DFT results

With rigid-ion Morse (force field), we obtain for Ba6SiGeO10 in I-42m a polycrystalline transverse sound velocity of 2.478 km s⁻¹ and a Debye temperature Θ_D from the average sound velocity of 316.8 K.

Calculations on Sr4Ca4Sn3Ge in Pm, no. 6 with PET-OMat-S (machine-learned potential) yield a polycrystalline transverse sound velocity of 2.170 km s⁻¹ and a Debye temperature Θ_D from the average sound velocity of 220.6 K.

With SevenNet-0 (machine-learned potential), we obtain for SnGeSi2O8 in Pm, no. 6 a polycrystalline transverse sound velocity of 4.917 km s⁻¹ and a Debye temperature Θ_D from the average sound velocity of 768.5 K.

With DFT-r2SCAN, we obtain for In2AlGaP2As2 in Fmm2, no. 42 a polycrystalline transverse sound velocity of 2.911 km s⁻¹ and a Debye temperature Θ_D from the average sound velocity of 333.4 K.

Calculations on SrCa3Zn2N4 in Amm2, no. 38 with DFT-PBEsol yield a polycrystalline transverse sound velocity of 3.314 km s⁻¹ and a Debye temperature Θ_D from the average sound velocity of 431.4 K.

Measurements on TaNb (alloy, Im-3m) find a Debye temperature of 239 K (calorimetric, T³ term of normal-state heat capacity). With DFT-r2SCAN, we obtain for TaNb in Pm-3m, no. 221 a polycrystalline transverse sound velocity of 1.991 km s⁻¹ and a Debye temperature Θ_D from the average sound velocity of 254.9 K.

Calculations on In3Ga2P5 in I-4m2 with DFT-PBE yield a polycrystalline transverse sound velocity of 2.905 km s⁻¹ and a Debye temperature Θ_D from the average sound velocity of 333.0 K.

With MACE-MPA-0 (machine-learned potential), we obtain for Ta3Nb4VC2N6 in Cm, no. 8 a polycrystalline transverse sound velocity of 3.491 km s⁻¹ and a Debye temperature Θ_D from the average sound velocity of 526.3 K.